Calculated properties

Formula; Space group; Case; Functional; Atomic volume [Å3/atom]; experiment
Rb2LiIrI5Br; Cm; -; vdW-DF2; 39.2; -
In3Al2P5; I-4m2; (001) plane strained biaxially by -1%; DFT-r2SCAN; 23.3; -
W2IrAg; Pmmm; -; rev-vdW-DF2; 15.5; -
CdS; R3m; -; DFT-r2SCAN; 25.4; CdS (F-43m): volume = 24.81 Å³/atom (diffraction)
Zn2SO; Pmc21; -; PET-MAD-S 1.6 (machine-learned potential); 15.3; -
Rb2HfF6; Fm-3m; -; DFT-PBEsol; 18.8; Rb2HfF6 (P-3m1): volume = 17.43 Å³/atom (diffraction)
Ti2TaW5; C2/m; -; EAM (force field); 16.5; -
ThNCl; P4/nmm; -; DFT-PBEsol; 18.8; -
Na2InAsIBr5; P1; -; DFT (LDA); 30.5; -
RuCuAl6; Fm-3m; -; r²SCAN-L; 14.2; -
PbZn3Se2Te2; R3m; -; PET-OMat-S (machine-learned potential); 29.8; -
TaZn; P4/mmm; -; optB88-vdW; 16.1; -